First-principles data

Calculations on rock-salt yttrium mononitride in #225 with MACE-MPA-0 (machine-learned potential) yield an average volume per atom of 14.8 Å³/atom. When YN (Fm-3m) is measured, the volume is 14.65 Å³/atom (diffraction).
Calculations on MnAlGe in Pmmn (spins up-down-up-down) with HISS yield a calculated bandgap of 0.00 eV. As measured, MnAlGe (P4/nmm) has a band gap of 0 eV (metallic, no gap).
Calculations on Ag$_{3}$AsCd$_{2}$O$_{6}$ in #12 with MVS yield a calculated E$_{g}$ (direct) of 0.672 eV.
Calculations on Ga5NP4 in Imm2 with PBEsol (remark: doubtful: the gap is so narrow that the bands may be inverted) yield an average electron effective mass of 0.09 mₑ.
With r2SCAN, we obtain for Ag3CuY4Te8 in P-4 a calculated E$_{g}$ (direct) of 1.871 eV.
Calculations on yuanjiangite (AuSn) (+0.75% uniaxial deformation along [0001]) with TASK yield an electronic density of states near the Fermi level (within about 0.2 eV) of 0.294 states/eV per atom and an avg. Fermi velocity v$_{F}$ of 13.05 10⁵ m/s.
With sX-LDA, we obtain for H$_{2}$SSr$_{2}$ in #164 ([1$\bar{1}$00]–[0001] shear strain: +2.25%) a lowest photon energy hν with α ≥ 10 μm⁻¹ of 3.717 eV, a 589 nm reflectivity of 12.19 %, a refractive index at 589 nm of 2.072, an optical constant k at λ = 589 nm of 0.000, a refractive index at 193 nm of 2.246 and an optical constant k at λ = 193 nm of 1.165.
With LDA, we obtain for MoO3-II in P21/m (-0.5% biaxial strain in the (001) plane) a calculated bandgap of 1.79 eV. Experimentally, unstrained MoO3 (α, orthorhombic) has a band gap of 3.0 eV (bulk, approximate value).
Calculations on In$_{2}$ScSe$_{2}$Si in #15 (at 1 GPa) with r2SCAN yield an electronic density of states near the Fermi level (within about 0.4 eV) of 0.233 states/eV per atom.
With PBEsol, we obtain for RbK5As2 in P3m1 an average volume per atom of 37.4 Å³/atom.
With BEEF-vdW, we obtain for NiAs-type barium monoxide an average volume per atom of 21.3 Å³/atom.
With r2SCAN, we obtain for Cl$_{6}$TiZn in #148 a calculated bandgap of 2.07 eV.
Calculations on Mg2AlSi2 in Immm (+1.6% uniaxial strain along [010], other dimensions held) with r2SCAN yield an electronic density of states near the Fermi level (within about 0.2 eV) of 0.325 states/eV per atom, a strain energy E$_{s}$ of 2.802 meV per atom and a uniaxial stress (tension positive) of 2.750 GPa.
With MS-B86bl, we obtain for Fe$_{6}$NiPt in #123 (P4/mmm site ordering, fraction of unlike pairs = 67%) an electronic density of states near the Fermi level (within about 0.4 eV) of 0.735 states/eV per atom, a DOS spin polarization near E$_{F}$ of -56.34 % and a largest atomic spin magnetic moment of 2.886 μ_B.
Calculations on CSi$_{5}$Sn$_{2}$ in #35 with SevenNet-0 (machine-learned potential) yield a frequency of the lowest Γ-point optical mode (negative values denote imaginary frequencies) of 74.28 1/cm.
With HSE06, we obtain for GeO$_{8}$SiSr$_{4}$ in #65 a calculated E$_{g}$ (direct) of 5.148 eV.
With PBEsol+SOC, we obtain for GdTlSe₂ in R3̄m a largest atomic spin magnetic moment of 6.726 μ_B and a largest orbital moment magnitude on any atom of 0.053 μ_B.
Calculations on BaKP in #216 ((110) plane strained biaxially by +1.2%) with rSCAN yield an average electron effective mass of 0.26 mₑ.
With LDA, we obtain for CNb$_{2}$Se$_{2}$ in #166 (input structure in space group C2/m) an electronic density of states near the Fermi level (within about 0.2 eV) of 0.228 states/eV per atom.
With PBEsol, we obtain for CdMg$_{2}$O$_{4}$Zn in #6 (remark: without LO-TO splitting) an ω$_{max}$(Γ) of 588 1/cm.
Calculations on C$_{12}$H$_{4}$F$_{4}$Cl$_{2}$Se$_{2}$ in #2 (-1% uniaxial deformation along [010]) with r2SCAN+D3(BJ) (remark: doubtful) yield a hole effective mass (harmonic mean over directions) of 1.030 mₑ.
Calculations on Ti3MnPd4 in P4/mmm with LDA yield a calculated bandgap of 0.00 eV.
With PBEsol, we obtain for iron digermanide in #140 a net magnetic moment μ of 0.35 μB/atom.
Calculations on AlCu$_{8}$ in #12 with PET-OMat-S (machine-learned potential) yield a bulk modulus B of 137 GPa.
Calculations on TiV2SnS8 in P2/m with optB86b-vdW (remark: doubtful: it includes the strain energy of another functional's geometry) yield a ΔE$_{f}$ of -0.94 eV atom⁻¹.
Calculations on A15 Zr3Au in Pm-3n (+3% biaxial strain in the (111) plane, other dimensions held) with PBEsol yield an electronic density of states near the Fermi level (within about 0.2 eV) of 1.118 states/eV per atom and a mean in-plane normal stress in the tension-positive convention of 7.355 GPa.
Calculations on Mn$_{2}$Pd$_{5}$Sb in #139 with OFR2 (remark: not the ground state) yield a net magnetic moment μ of 1.09 μB/atom.
With r2SCAN, we obtain for CuF$_{4}$Pt in #71 (+1.5% uniaxial deformation along [100]) a calculated bandgap of 0.00 eV.
With rev-vdW-DF2, we obtain for Ti15Al6Bi2As in Fmmm an electronic density of states near the Fermi level (within about 0.4 eV) of 0.944 states/eV per atom.
Calculations on Mn$_{8}$VW$_{3}$ in #156 with TASK yield a calculated bandgap of 0.00 eV.
Calculations on BiCsS$_{2}$ in #160 with TASK yield an average electron effective mass of 0.31 mₑ.
With SevenNet-l3i5 (machine-learned potential), we obtain for Zn3Hg2Se5 in R3m an elastic stiffness c44 of 14.62 GPa, a Poisson's ratio (Hill) of 0.347, a polycrystalline longitudinal sound velocity of 3.405 km s⁻¹, a transverse wave speed c$_{T}$ in a polycrystalline solid of 1.646 km s⁻¹ and a Debye temperature from elastic constants of 184.9 K.